GW (G0W0 from r2SCAN) gives BiMoN3 (Ama2) a computed min. direct gap of 1.756 eV and a median photon energy of the optical transitions of 4.322 eV. HSE06 gives AgIn3P2Te2 (P-4m2) a computed min. direct gap of 0.814 eV. r2SCAN+rVV10 predicts that Sb2O3 (antimony trioxide) (Cmcm) has a computed min. direct gap of 1.750 eV. Experimentally, Sb2O3 (Pccn) has a band gap of 3.32 eV (powder, UV-Vis diffuse reflectance). PBEsol predicts that LiNaO6TeTi (R3) has a computed min. direct gap of 2.806 eV. LDA predicts that Ba2BiO9ScZr2 (Cmmm) has a computed min. direct gap of 2.252 eV. r2SCANh gives ordered Sr0.5Ca0.5O (R-3m) (+2% biaxial strain in the (0001) plane, other dimensions held) a computed min. direct gap of 4.971 eV. GW (G0W0 from PBE) gives Pb4Ga4GeS12 (P-421c) (+1.2% biaxial strain in the (001) plane) a computed min. direct gap of 3.121 eV. In the lab, unstrained Pb4Ga4GeS12 (tetragonal, P-421c) shows a band gap of 2.35 eV (approximate). HSE06 predicts that Y6WS12 (R-3) has a computed min. direct gap of 1.459 eV and a hole effective mass (harmonic mean over directions) of 0.614 mₑ.